DFT results

r2SCAN run on WSb2O6 (P2_1, monoclinic) finished: electron density of states mass = 3.0 m_e, effective density of conduction states at 300 K = 1.3e+20 per cm³, distance to the next conduction band = 0.68 eV, hole mass = 1.4 m_e, hole density of states mass = 2.4 m_e, effective density of valence states at 300 K = 9.3e+19 per cm³
r2SCAN run on Ba2Sr2Au3 (I2_13, cubic) finished: absorption of a small sphere in water (400 to 700 nm) = 60 μm²/μm³, absorption of a small sphere in water (700 to 1350 nm) = 5.7 μm²/μm³
r2SCAN run on ScCoSi2 (Pnma, orthorhombic) finished: mean interband ε2 from 800 to 2500 nm = 20
r2SCAN run on Ga3O3(PO4) (R3m, rhombohedral) finished: electron effective mass = 0.36 electron masses
HSE06 run on Zr3Pd4Sb4 (I-42m, tetragonal) finished: calculated band gap = 0.94 eV
r2SCAN run on Co5MnS8 (F-43m, cubic) finished: formation energy = -0.61 eV per atom
r2SCAN run on Ca3Al2Sb4 (Pnnm, orthorhombic) finished: r2SCAN gap without the coupling = 0.40 eV
r²SCAN+rVV10 shifted to the HSE06 gap run on ε-InSe finished: refractive index at long wavelengths = 2.75, electronic permittivity = 7.58, refractive index at 589 nm = 3.00, birefringence at long wavelengths = 0.182, birefringence at 589 nm = 0.102, onset of direct absorption at 1 per μm = 1.25 eV; vs experimental value: InSe (layered, R3m): electronic permittivity = 7 (along c, reflectivity)